1. monoclinic CsAlP$_{2}$Se$_{6}$S (#5): DFT-HSE06 calculated min. direct gap 2.53 eV, calculated band gap including spin-orbit coupling 2.50 eV
2. rhombohedral KAg$_{2}$LaCl$_{6}$ (#146): DFT-HSE06 calculated min. direct gap 3.96 eV, calculated band gap including spin-orbit coupling 3.91 eV
3. orthorhombic FeWO$_{3}$F$_{2}$ (#63): r2SCAN+U calculated min. direct gap 2.04 eV, calculated band gap including spin-orbit coupling 2.02 eV
4. orthorhombic PaGeV$_{2}$O$_{8}$ (#35): DFT-HSE06 calculated min. direct gap 2.63 eV, calculated band gap including spin-orbit coupling 1.99 eV
5. monoclinic K$_{2}$Mn$_{3}$S$_{4}$ (#13): DFT-HSE06 calculated min. direct gap 3.45 eV
6. monoclinic Na$_{2}$In$_{2}$GeS$_{6}$ (#9): DFT-HSE06 calculated min. direct gap 3.39 eV, calculated band gap including spin-orbit coupling 3.38 eV [expt.: band gap = 3.17 eV (powder, 298 K, UV-vis diffuse reflectance)]
7. monoclinic C$_{10}$H$_{14}$N$_{2}$O$_{6}$S$_{2}$ (#14): DFT-HSE06 calculated min. direct gap 3.74 eV, calculated band gap including spin-orbit coupling 3.74 eV
8. tetragonal Rb$_{3}$Pb$_{2}$Br$_{2}$Cl$_{5}$ (#139): DFT-HSE06 calculated min. direct gap 3.05 eV, calculated band gap including spin-orbit coupling 2.02 eV, calculated minimum direct band gap with spin-orbit coupling 2.02 eV
9. orthorhombic Ag$_{2}$ZnSnTe$_{2}$S$_{2}$ (#42): GW (G0W0 from HSE06) calculated min. direct gap 0.60 eV, Z(VBM) 0.72, CBM quasiparticle weight Z 0.74
10. hexagonal Cs$_{2}$K$_{3}$NiAs$_{2}$ (#194): DFT-HSE06 calculated min. direct gap 0.88 eV
11. monoclinic UTl₂KCl₆ (No. 12): DFT-HSE06 calculated min. direct gap 2.06 eV
12. alpha-Mg3Bi2 (P-3m1): DFT-HSE06 calculated min. direct gap 0.37 eV, calculated band gap including spin-orbit coupling 0.00 eV [expt.: Mg3Bi2 (amorphous): optical gap = 0.26 eV (film, 85 K, as deposited, unannealed, optical absorption)]
13. tetragonal SmZnAsO (#129): DFT-HSE06 (remark: 4f levels left out) calculated min. direct gap 1.77 eV [expt.: band gap = 1.9 eV (optical)]
14. monoclinic H₄KN₂Rb (Pm): DFT-HSE06 calculated min. direct gap 3.52 eV, calculated band gap including spin-orbit coupling 3.49 eV
15. rhombohedral Cs$_{3}$Rb$_{3}$MnCl$_{8}$ (#166): DFT-HSE06 calculated min. direct gap 4.77 eV
16. rhombohedral CdPdF$_{6}$ (#148): GW (G0W0 from r2SCAN) calculated min. direct gap 5.10 eV, Z(VBM) 0.74, CBM quasiparticle weight Z 0.76, calculated band gap including spin-orbit coupling 5.09 eV, calculated minimum direct band gap with spin-orbit coupling 5.09 eV
17. CuFeBr4 (I-4): DFT-HSE06 calculated min. direct gap 2.12 eV
18. monoclinic Cr$_{2}$Te$_{4}$O$_{11}$ (#14): DFT-HSE06 calculated min. direct gap 3.76 eV, calculated band gap including spin-orbit coupling 3.63 eV
19. orthorhombic Cu$_{2}$GeTeSe$_{2}$ (#44): DFT-HSE06 calculated min. direct gap 0.58 eV, calculated band gap including spin-orbit coupling 0.40 eV, calculated minimum direct band gap with spin-orbit coupling 0.50 eV
20. rhombohedral Sr$_{2}$AgO$_{2}$F (#166): DFT-HSE06 calculated min. direct gap 4.48 eV, calculated band gap including spin-orbit coupling 3.81 eV
21. monoclinic C₁₄H₁₄AgN₅O₃ (P2/c, #13): DFT-HSE06 calculated min. direct gap 3.11 eV, calculated band gap including spin-orbit coupling 2.95 eV
22. monoclinic C$_{6}$H$_{4}$CaN$_{2}$O$_{5}$ (#14): DFT-HSE06 calculated min. direct gap 4.15 eV, calculated band gap including spin-orbit coupling 4.15 eV
23. monoclinic Na$_{2}$PdCl$_{6}$ (disodium hexachloropalladate) (#14): DFT-HSE06 calculated min. direct gap 2.78 eV, calculated band gap including spin-orbit coupling 2.73 eV
24. tetragonal Li$_{2}$CaGeSe$_{4}$ (#121): DFT-HSE06 calculated min. direct gap 2.11 eV, calculated band gap including spin-orbit coupling 2.10 eV
25. tetragonal Ba$_{3}$VO$_{5}$ (#130): DFT-HSE06 calculated min. direct gap 2.53 eV
26. monoclinic C$_{10}$H$_{10}$N$_{2}$ (#4): DFT-HSE06 calculated min. direct gap 3.82 eV, calculated band gap including spin-orbit coupling 3.80 eV
27. orthorhombic Ca$_{3}$SbTe (#64): DFT-HSE06 calculated min. direct gap 0.72 eV, calculated band gap including spin-orbit coupling 0.55 eV, calculated minimum direct band gap with spin-orbit coupling 0.72 eV
28. tetragonal LiCmMo$_{2}$O$_{8}$ (#82): DFT-HSE06 calculated min. direct gap 4.55 eV, calculated band gap including spin-orbit coupling 4.04 eV
29. orthorhombic TbErAg$_{2}$Se$_{4}$ (#35): DFT-HSE06 (remark: 4f levels left out) calculated min. direct gap 1.82 eV
30. monoclinic K$_{3}$ZnFe$_{2}$F$_{9}$ (#5): DFT-HSE06 calculated min. direct gap 3.71 eV
31. monoclinic Cs$_{3}$RbZn$_{2}$Ge$_{2}$ (#6): DFT-HSE06 calculated min. direct gap 0.84 eV, calculated band gap including spin-orbit coupling 0.84 eV
32. orthorhombic C$_{2}$H$_{6}$AlF$_{4}$N$_{5}$ (#43): DFT-HSE06 calculated min. direct gap 5.79 eV, calculated band gap including spin-orbit coupling 5.72 eV